First-principles data

Crystal  Space group  System  Method  Average volume per atom [A^3/atom]  experimental value
In6PAs4Sb  P3m1, #156  -  r2SCAN  29.1  -
CuGaSeTe  I2_12_12_1, #24  ε_biax = +0.8% in the (100) plane  r2SCAN  24.7  -
Sn3HfO8  Cmmm  -  HISS+SOC  12.0  -
CaAuO2  C2/m, #12  -  rVV10  14.5  -
TaPdAl  I4mm, #107  -  HSE06  15.4  -
Ta2V3CN4  P3m1, #156  -  AM05  9.5  -
Mg2SiO4  I-42d  at 1.5 GPa  PBEsol  10.8  Mg2SiO4 (Pnma) at ambient pressure: volume = 10.33 Å³/atom (298 K, diffraction)
SnSi2  I-4m2, #119  -  PBEsol  24.4  -
Sr3InO  Pm-3m  -1% biaxial strain in the (001) plane  revTPSS  28.0  -
PbGe5  P-4m2, #115  -  r2SCAN  25.7  -
In5PSb4  R3m  -1.5% biaxial strain in the (0001) plane  PBEsol  32.0  -
Ta2NbCN2  Cm, #8  -  r2SCAN  11.0  -
B19 WIr  Pmma, #51  ε_biax = -0.75% in the (100) plane  PBEsol  14.6  unstrained WIr (Pmma): volume = 14.78 Å³/atom (diffraction)
palladium diselenide  Pa-3, #205  ε_biax = +2.25% in the (001) plane  OFR2  20.0  unstrained PdSe2 (Pbca): volume = 21.20 Å³/atom (diffraction)
AsCl2Br  P1, #1  pressure: 8 GPa  r²SCAN+D3(BJ)  22.4  -
VInF3  Pm-3m, #221  -  r2SCAN  14.6  -